DFT results

Calculations on Zr2HfGeO8 (I-42m) (temperature: 300) with Boltzmann equation in r²SCAN yield a mean lattice thermal conductivity in r2SCAN at 300 K of 4.9 W/(m K), a lattice thermal conductivity in its worst direction at 300 K by the Boltzmann equation in r2SCAN of 4.28 W/(m K), a ratio of the best direction's lattice thermal conductivity to the worst's at 300 K by the Boltzmann equation in r2SCAN of 1.23, a mean width of the phonons, as a share of their frequency, at 300 K by the Boltzmann equation in r2SCAN of 2.13 % and a share of the lattice thermal conductivity that is tunnelling between modes at 300 K by the Boltzmann equation in r2SCAN of 8.91 %. Calculations on YSbO4 (P2/c) (temperature: 300) with Boltzmann equation in r²SCAN yield a mean lattice thermal conductivity in r2SCAN at 300 K of 7.4 W/(m K), a lattice thermal conductivity in its worst direction at 300 K by the Boltzmann equation in r2SCAN of 5.63 W/(m K), a ratio of the best direction's lattice thermal conductivity to the worst's at 300 K by the Boltzmann equation in r2SCAN of 1.53, a mean width of the phonons, as a share of their frequency, at 300 K by the Boltzmann equation in r2SCAN of 1.50 % and a share of the lattice thermal conductivity that is tunnelling between modes at 300 K by the Boltzmann equation in r2SCAN of 4.31 %. With Boltzmann equation in r²SCAN, we obtain for Rh5Ga3O12 (R3) (temperature: 300) a mean lattice thermal conductivity in r2SCAN at 300 K of 23.2 W/(m K), a lattice thermal conductivity in its worst direction at 300 K by the Boltzmann equation in r2SCAN of 22.87 W/(m K), a ratio of the best direction's lattice thermal conductivity to the worst's at 300 K by the Boltzmann equation in r2SCAN of 1.04, a mean width of the phonons, as a share of their frequency, at 300 K by the Boltzmann equation in r2SCAN of 0.94 % and a share of the lattice thermal conductivity that is tunnelling between modes at 300 K by the Boltzmann equation in r2SCAN of 1.66 %. In experiments on B2O3 (amorphous), the thermal conductivity is 0.52 W/(m K) (298 K, hot-wire). With Boltzmann equation in r²SCAN, we obtain for boron oxide (B2O3) (Aea2) (temperature: 300) a mean lattice thermal conductivity in r2SCAN at 300 K of 60.5 W/(m K), a lattice thermal conductivity in its worst direction at 300 K by the Boltzmann equation in r2SCAN of 55.00 W/(m K), a ratio of the best direction's lattice thermal conductivity to the worst's at 300 K by the Boltzmann equation in r2SCAN of 1.16, a mean width of the phonons, as a share of their frequency, at 300 K by the Boltzmann equation in r2SCAN of 0.57 % and a share of the lattice thermal conductivity that is tunnelling between modes at 300 K by the Boltzmann equation in r2SCAN of 0.66 %. Calculations on sulvanite-type copper tantalum telluride (temperature: 300) with Boltzmann equation in r²SCAN yield a mean lattice thermal conductivity in r2SCAN at 300 K of 4.4 W/(m K), a lattice thermal conductivity in its worst direction at 300 K by the Boltzmann equation in r2SCAN of 4.43 W/(m K), a ratio of the best direction's lattice thermal conductivity to the worst's at 300 K by the Boltzmann equation in r2SCAN of 1.00, a mean width of the phonons, as a share of their frequency, at 300 K by the Boltzmann equation in r2SCAN of 1.27 % and a share of the lattice thermal conductivity that is tunnelling between modes at 300 K by the Boltzmann equation in r2SCAN of 0.98 %. Calculations on BeFeGe (I4mm) (temperature: 300) with Boltzmann equation in r²SCAN yield a mean lattice thermal conductivity in r2SCAN at 300 K of 17.2 W/(m K), a lattice thermal conductivity in its worst direction at 300 K by the Boltzmann equation in r2SCAN of 15.04 W/(m K), a ratio of the best direction's lattice thermal conductivity to the worst's at 300 K by the Boltzmann equation in r2SCAN of 1.21, a mean width of the phonons, as a share of their frequency, at 300 K by the Boltzmann equation in r2SCAN of 0.87 % and a share of the lattice thermal conductivity that is tunnelling between modes at 300 K by the Boltzmann equation in r2SCAN of 0.34 %. Calculations on MoSm6O12 (R-3) (temperature: 300) with Boltzmann equation in r²SCAN yield a mean lattice thermal conductivity in r2SCAN at 300 K of 3.49 W/(m K), a lattice thermal conductivity in its worst direction at 300 K by the Boltzmann equation in r2SCAN of 3.16 W/(m K), a ratio of the best direction's lattice thermal conductivity to the worst's at 300 K by the Boltzmann equation in r2SCAN of 1.32, a mean width of the phonons, as a share of their frequency, in r2SCAN at 300 K of 3.0 % and a share of the lattice thermal conductivity that is tunnelling between modes at 300 K by the Boltzmann equation in r2SCAN of 12.83 %. With Boltzmann equation in r²SCAN, we obtain for Al6RbCsGe2Sb4 (Pm) (temperature: 300) a mean lattice thermal conductivity in r2SCAN at 300 K of 1.05 W/(m K), a lattice thermal conductivity in its worst direction at 300 K by the Boltzmann equation in r2SCAN of 0.98 W/(m K), a ratio of the best direction's lattice thermal conductivity to the worst's at 300 K by the Boltzmann equation in r2SCAN of 1.15, a mean width of the phonons, as a share of their frequency, at 300 K by the Boltzmann equation in r2SCAN of 3.12 % and a share of the lattice thermal conductivity that is tunnelling between modes at 300 K by the Boltzmann equation in r2SCAN of 11.19 %. With Boltzmann equation in r²SCAN, we obtain for PmCu2BS4 (P3121) (temperature: 300) a mean lattice thermal conductivity in r2SCAN at 300 K of 2.03 W/(m K), a lattice thermal conductivity in its worst direction at 300 K by the Boltzmann equation in r2SCAN of 2.02 W/(m K), a ratio of the best direction's lattice thermal conductivity to the worst's at 300 K by the Boltzmann equation in r2SCAN of 1.01, a mean width of the phonons, as a share of their frequency, in r2SCAN at 300 K of 3.3 % and a share of the lattice thermal conductivity that is tunnelling between modes at 300 K by the Boltzmann equation in r2SCAN of 12.16 %. With Boltzmann equation in r²SCAN, we obtain for ScGeAsO6 (P312) (temperature: 300) a mean lattice thermal conductivity in r2SCAN at 300 K of 17.0 W/(m K), a lattice thermal conductivity in its worst direction at 300 K by the Boltzmann equation in r2SCAN of 12.74 W/(m K), a ratio of the best direction's lattice thermal conductivity to the worst's at 300 K by the Boltzmann equation in r2SCAN of 1.50, a mean width of the phonons, as a share of their frequency, at 300 K by the Boltzmann equation in r2SCAN of 0.96 % and a share of the lattice thermal conductivity that is tunnelling between modes at 300 K by the Boltzmann equation in r2SCAN of 1.69 %. Calculations on wurtzite boron antimonide (temperature: 300) with Boltzmann equation in r²SCAN yield a mean lattice thermal conductivity in r2SCAN at 300 K of 316.0 W/(m K), a lattice thermal conductivity in its worst direction at 300 K by the Boltzmann equation in r2SCAN of 286.08 W/(m K), a ratio of the best direction's lattice thermal conductivity to the worst's at 300 K by the Boltzmann equation in r2SCAN of 1.16, a mean width of the phonons, as a share of their frequency, at 300 K by the Boltzmann equation in r2SCAN of 0.04 % and a share of the lattice thermal conductivity that is tunnelling between modes at 300 K by the Boltzmann equation in r2SCAN of 0.01 %. Calculations on BeAs2 (C2/c) (temperature: 300) with Boltzmann equation in r²SCAN yield a mean lattice thermal conductivity in r2SCAN at 300 K of 44.92 W/(m K), a lattice thermal conductivity in its worst direction at 300 K by the Boltzmann equation in r2SCAN of 39.63 W/(m K), a ratio of the best direction's lattice thermal conductivity to the worst's at 300 K by the Boltzmann equation in r2SCAN of 1.23, a mean width of the phonons, as a share of their frequency, in r2SCAN at 300 K of 0.3 % and a share of the lattice thermal conductivity that is tunnelling between modes at 300 K by the Boltzmann equation in r2SCAN of 0.36 %. Calculations on ZrSn3O8 (P2/m) (temperature: 300) with Boltzmann equation in r²SCAN yield a mean lattice thermal conductivity in r2SCAN at 300 K of 30.8 W/(m K), a lattice thermal conductivity in its worst direction at 300 K by the Boltzmann equation in r2SCAN of 25.17 W/(m K), a ratio of the best direction's lattice thermal conductivity to the worst's at 300 K by the Boltzmann equation in r2SCAN of 1.60, a mean width of the phonons, as a share of their frequency, at 300 K by the Boltzmann equation in r2SCAN of 1.00 % and a share of the lattice thermal conductivity that is tunnelling between modes at 300 K by the Boltzmann equation in r2SCAN of 2.00 %. Measurements on Cu3VSe4 (P-43m) find a thermal conductivity of 5.79 W/(m K) (295 K, home-made apparatus). With Boltzmann equation in r²SCAN, we obtain for sulvanite-type copper vanadium selenide (temperature: 300) a mean lattice thermal conductivity in r2SCAN at 300 K of 7.3 W/(m K), a lattice thermal conductivity in its worst direction at 300 K by the Boltzmann equation in r2SCAN of 7.34 W/(m K), a ratio of the best direction's lattice thermal conductivity to the worst's at 300 K by the Boltzmann equation in r2SCAN of 1.00, a mean width of the phonons, as a share of their frequency, at 300 K by the Boltzmann equation in r2SCAN of 1.27 % and a share of the lattice thermal conductivity that is tunnelling between modes at 300 K by the Boltzmann equation in r2SCAN of 0.94 %. With Boltzmann equation in r²SCAN, we obtain for HoYO4 (Cm) (temperature: 300) a mean lattice thermal conductivity in r2SCAN at 300 K of 15.4 W/(m K), a lattice thermal conductivity in its worst direction at 300 K by the Boltzmann equation in r2SCAN of 12.79 W/(m K), a ratio of the best direction's lattice thermal conductivity to the worst's at 300 K by the Boltzmann equation in r2SCAN of 1.34, a mean width of the phonons, as a share of their frequency, at 300 K by the Boltzmann equation in r2SCAN of 1.31 % and a share of the lattice thermal conductivity that is tunnelling between modes at 300 K by the Boltzmann equation in r2SCAN of 1.04 %. With Boltzmann equation in r²SCAN, we obtain for PbNd3Sn3TaO14 (P3121) (temperature: 300) a mean lattice thermal conductivity in r2SCAN at 300 K of 1.5 W/(m K), a lattice thermal conductivity in its worst direction at 300 K by the Boltzmann equation in r2SCAN of 1.49 W/(m K), a ratio of the best direction's lattice thermal conductivity to the worst's at 300 K by the Boltzmann equation in r2SCAN of 1.00 and a mean width of the phonons, as a share of their frequency, in r2SCAN at 300 K of 4.1 %.